{"formula": "Li2CrVO4", "sg": "P4_122", "xc": "r2SCAN+U", "magnetic moment [μB per atom]": 0.12}
{"formula": "NaRh2NbO6", "sg": "P-31m", "xc": "r2SCAN", "magnetic moment [μB per atom]": 0.00}
{"formula": "BiFeO3", "sg": "P4mm", "xc": "r2SCAN+U", "volume [Å³/atom]": 13.3, "measured": "BiFeO3 (R3c): volume 12.47 Å³/atom (295 K, diffraction)"}
{"formula": "Mg2Fe6Ni6As7", "sg": "P-6", "xc": "r2SCAN", "formation energy per atom [eV atom⁻¹]": -0.19}
{"formula": "KCr3O8", "sg": "P2_1/c", "xc": "r2SCAN+U", "density ρ [g/cm³]": 3.14, "decomposition energy (negative if stable) [meV atom⁻¹]": 46}
{"formula": "LiBa3RuIrO9", "sg": "P6_3mc", "case": "(11-20) slab", "xc": "r2SCAN", "surface energy [J/m2]": 0.80}
{"formula": "ScCoPt2", "sg": "I4/mmm", "xc": "r2SCAN", "incompressibility [GPa]": 180}
{"formula": "BiCrGeO5", "sg": "P212121", "xc": "r2SCAN+U+rVV10", "volume [Å³/atom]": 11.6}
{"formula": "PtSi2O6", "sg": "P-1", "xc": "r2SCAN", "formation energy per atom [eV atom⁻¹]": -2.12}
{"formula": "Ca3CrO4", "sg": "Pmmm", "xc": "r2SCAN", "density ρ [g/cm³]": 3.74, "decomposition energy (negative if stable) [meV atom⁻¹]": 81, "cohesive energy [eV atom⁻¹]": 5.50}
{"formula": "tantalum dinitride", "sg": "P-1", "xc": "r2SCAN", "theoretical E_g^dir [eV]": 1.56}
{"formula": "Fe3Co4", "sg": "C2/m", "xc": "r2SCAN", "formation energy per atom [eV atom⁻¹]": -0.14}
{"formula": "La2PdSiO6", "sg": "P2_12_12_1", "xc": "r2SCAN", "formation energy per atom [eV atom⁻¹]": -2.88}
{"formula": "K4MnGa3O8(OH)4", "sg": "P1", "xc": "r2SCAN", "modulus of elasticity in shear [GPa]": 12, "Young's modulus of elasticity [GPa]": 33}
{"formula": "Ga2Ge", "sg": "Pmna", "case": "no spin", "xc": "r2SCAN", "formation energy per atom [eV atom⁻¹]": 0.05}
{"formula": "Li3Be2(PO4)F4", "sg": "I-4", "xc": "r2SCAN", "incompressibility [GPa]": 58}
{"formula": "In3AsS6", "sg": "R-3m", "xc": "r2SCAN+rVV10", "density ρ [g/cm³]": 4.43, "decomposition energy (negative if stable) [meV atom⁻¹]": 209, "cohesive energy [eV atom⁻¹]": 3.36, "density of states at the Fermi level [per eV per atom]": 0.37}
{"formula": "Mg2V3Mo6N12", "sg": "P-31m", "xc": "PBEsol", "theoretical band gap [eV]": 0.00}
{"formula": "CsCr3O8", "sg": "P-3m1", "xc": "r2SCAN+U", "density ρ [g/cm³]": 3.38}
{"formula": "Cr5Ge", "sg": "P-3m1", "xc": "r2SCAN", "formation energy per atom [eV atom⁻¹]": 0.03}
{"formula": "Ni2ScNbO6", "sg": "R3", "xc": "r2SCAN+U", "density ρ [g/cm³]": 5.36, "decomposition energy (negative if stable) [meV atom⁻¹]": 58}
{"formula": "LaVF7", "sg": "P-1", "xc": "r2SCAN+U+rVV10", "theoretical band gap [eV]": 1.43}
{"formula": "SrCdHf2O6", "sg": "Pmn2_1", "xc": "r2SCAN", "incompressibility [GPa]": 176}
{"formula": "Ni2TaSi", "sg": "P6_3/mmc", "xc": "r2SCAN", "remark": "the magnetic order is undecided", "magnetic moment [μB per atom]": 0.30}